Computed values

Q: What does HSEsol give for alpha-cadmium diphosphide?
A: The calculated band gap is 2.04 eV.
When CdP2 (phase not stated) is measured, the band gap is 2.02 eV.

Task: estimate the r²SCAN result for tetragonal Pt$_{2}$AgZn intermetallic (P4/mmm, no. 123).
Answer: calculated band gap 0.00 eV

Task: estimate the HSE06 result for Li2TiS3 (C2/m).
Answer: calculated band gap 1.63 eV

Task: estimate the HSE06+D3 result for β-GaSe (P63/mmc).
Answer: calculated band gap 1.66 eV
Experimentally, GaSe (P63/mmc) has a band gap of 2.0 eV.

Q: What does HSE06 give for rhombohedral ordered Sr$_{0.5}$Ca$_{0.5}$SnO$_{3}$ (R-3, no. 148)?
A: The calculated band gap is 4.68 eV.

Task: estimate the HSE06 result for tetragonal ordered Mg$_{0.25}$Zn$_{1.75}$PdO$_{3}$ (P-4m2, no. 115).
Answer: calculated band gap 1.36 eV

Q: What does HSE06 give for MgGaSiAs3 (P2221)?
A: The calculated band gap is 1.81 eV.

Task: estimate the r2SCANh result for tetragonal cadmium antimonide CdSb$_{2}$ (I4$_{1}$22, no. 98).
Answer: calculated band gap 0.56 eV

Q: What does r2SCAN+rVV10 give for tetragonal ordered Cd$_{0.75}$Zn$_{0.25}$S (I-42m, no. 121)?
A: The calculated band gap is 1.71 eV.

Task: estimate the HSE06+D3 result for monoclinic HfSSe$_{2}$ (P2$_{1}$/m, no. 11).
Answer: calculated band gap 0.89 eV

Task: estimate the HSE06 result for NiGeS (Pbca).
Answer: calculated band gap 0.29 eV

Task: estimate the DD-r2SCANH with spin-orbit coupling result for monoclinic AsBaCa$_{2}$Cd$_{5}$MgP$_{5}$ (Cm, no. 8).
Answer: calculated band gap 1.75 eV

Task: estimate the HSE06 result for rhombohedral lutetium(III) oxide (Lu$_{2}$O$_{3}$) (R-3c, no. 167).
Answer: calculated band gap 5.90 eV
In the lab, Lu2O3 (Ia-3) shows a band gap of 5.5 eV (optical edge).

Q: What does HSE06 give for AgScV2Te4 (P2/m)?
A: The calculated band gap is 1.05 eV.

Task: estimate the HSE06 result for tetragonal BInP$_{2}$ (I-42d, no. 122).
Answer: calculated band gap 1.44 eV

Q: What does GW (G0W0 from r2SCAN) give for rhombohedral potassium lanthanum telluride KLaTe$_{2}$ (R-3m, no. 166) (start: r²SCAN)?
A: The calculated band gap is 2.75 eV.

Task: estimate the HSE06 result for BeGeAs2 (I-42d).
Answer: calculated band gap 1.30 eV

Task: estimate the HSE06 result for hexagonal potassium uranium sulfide KUS$_{3}$ (P6$_{3}$/mmc, no. 194).
Answer: calculated band gap 1.69 eV

Q: What does HSE06 give for rhombohedral Ba$_{3}$LaBi$_{3}$ intermetallic (R3c, no. 161)?
A: The calculated band gap is 0.96 eV.

Q: What does HSE06 give for Co3HoO6 (C2/m, #12) (remark: 4f levels left out)?
A: The calculated band gap is 4.14 eV.

Task: estimate the PBEsol result for rhombohedral calcium yttrium nitride Ca$_{2}$Y$_{3}$N$_{4}$ (R-3m, no. 166).
Answer: calculated band gap 0.00 eV

Task: estimate the HSE06 result for cubic potassium lead germanide K$_{4}$PbGe$_{3}$ (P-43n, no. 218).
Answer: calculated band gap 1.35 eV

Q: What does G0W0 with spin-orbit coupling give for ilmenite-type magnesium metagermanate?
A: The calculated band gap is 7.08 eV.
When MgGeO3 (Pbca) is measured, the optical gap is 5.68 eV (polycrystal, 295 K, diffuse reflectance).

Q: What does r²SCAN give for monoclinic caesium niobate (CsNbO$_{3}$) (P2$_{1}$/c, no. 14)?
A: The calculated band gap is 4.00 eV.